At the rev-vdW-DF2 level, laurionite (HPbOCl) shows a cell length a of 7.086 Å, a b of 4.030 Å and a lattice constant c of 9.737 Å. Experiment gives it a = 7.111, b = 4.02, c = 9.699 Å (diffraction, on the paper's own axes).
According to GGA-PBE, scandium at the zirconium position in cubic perovskite barium zirconate (1-in-8 replacement) has a cell length a of 4.230 Å, an average nearest-neighbor distance at the 6-coordinate dopant site of 2.134 Å and a volumetric strain based on volume per atom of -0.040 %.
According to GGA-PBE, Ga substituting for Sn in Ti2CSn MAX phase (P63/mmc) (1 in 8) has a cell length a of 3.161 Å, a lattice constant c of 13.77 Å, an average nearest-neighbor distance at the 12-coordinate dopant site of 3.046 Å and a volumetric strain based on volume per atom of -1.075 %.
According to r²SCAN, zinc-blende aluminum arsenide (F-43m) has a cell length a of 5.676 Å, a theoretical density of 3.701 g/cm^3, an average distance from each atom to its closest neighbor of 2.458 Å and an average distance from As to its 4 nearest neighbors of 2.458 Å. Experiment gives it a = 5.661 Å (300 K) and a density of 3.76 g/cm³ (zincblende, calculated from lattice parameter).
At the GGA-PBEsol level, titanium at the lanthanum position in orthorhombic lanthanum gallate (LaGaO3) (Imma) (1-in-6 replacement) shows a cell length a of 5.507 Å, a b of 7.736 Å, a lattice constant c of 5.402 Å, an average nearest-neighbor distance at the 5-coordinate dopant site of 2.080 Å and a volumetric strain based on volume per atom of -1.593 %.
According to GGA-PBE, In2GaAlN4 (Pm) has a cell length a of 5.470 Å, a b of 3.350 Å and a lattice constant c of 5.867 Å.
At the GGA-PBE level, dhcp cobalt (P63/mmc) shows a cell length a of 2.491 Å, a lattice constant c of 8.071 Å, a theoretical density of 9.026 g/cm^3, an average distance from each atom to its closest neighbor of 2.478 Å and a shortest interatomic contact of 2.478 Å. Experiment gives Co (phase not stated) a density of 8.92 g/cm³ (wrought, probably hexagonal, highest observed).
According to r²SCAN, Co substituting for Ir in Ti2Ru2IrRhAl2 (I4mm) (1 in 4) has a cell length a of 4.305 Å, a lattice constant c of 11.95 Å, an average nearest-neighbor distance at the 14-coordinate dopant site of 2.778 Å and a volumetric strain based on volume per atom of -0.804 %.
According to GGA-PBE, rhombohedral cesium oxide (Cs2O) (R-3m) has a cell length a of 4.250 Å and a lattice constant c of 22.79 Å. Experimentally, Cs2O (R-3m) has a = 4.256, c = 18.99 Å (anti-CdCl2 type, single crystal, single-crystal X-ray diffraction).
At the GGA-PBE level, Sn substituting for In (site 4 of 5) in In5GaP6 (P3m1) (20% Sn) shows a cell length a of 4.217 Å, a lattice constant c of 20.31 Å, an average nearest-neighbor distance at the 4-coordinate dopant site of 2.580 Å and a volumetric strain based on volume per atom of 2.158 %.
According to GGA-PBE, a slab cut parallel to the (001) plane of magnesium telluride (MgTe) (ca. 12 Å thick) has a cell length a of 4.225 Å, an average distance from each atom to its closest neighbor of 2.879 Å and a separation of the outermost nuclei along the surface normal of 9.317 Å.
At the GGA-PBE level, tetragonal scandium tantalate (ScTaO4) (I41md) shows a cell length a of 6.795 Å and a lattice constant c of 6.327 Å.
According to GGA-PBEsol, rhombohedral Cd5SeTe4 (R3m) has a cell length a of 4.521 Å, a lattice constant c of 55.32 Å, a theoretical density of 5.858 g/cm^3, an average distance from each atom to its closest neighbor of 2.748 Å and a shortest interatomic contact of 2.634 Å.
At the GGA-PBEsol level, gold at the nickel position in half-Heusler ZnNiSb (1-in-8 replacement) shows a cell length a of 5.918 Å, an average nearest-neighbor distance at the 8-coordinate dopant site of 2.695 Å and a volumetric strain based on volume per atom of 3.195 %.
According to GGA-PBE, gallium at the germanium position in beta-germanium nitride (P63/m) (1-in-12 replacement) has a cell length a of 8.172 Å, a lattice constant c of 3.111 Å, an average nearest-neighbor distance at the 4-coordinate dopant site of 1.909 Å and a volumetric strain based on volume per atom of 1.000 %.
At the rev-vdW-DF2 level, GeBi2Sb2Te7 (P3m1) shows a cell length a of 4.346 Å and a lattice constant c of 23.82 Å.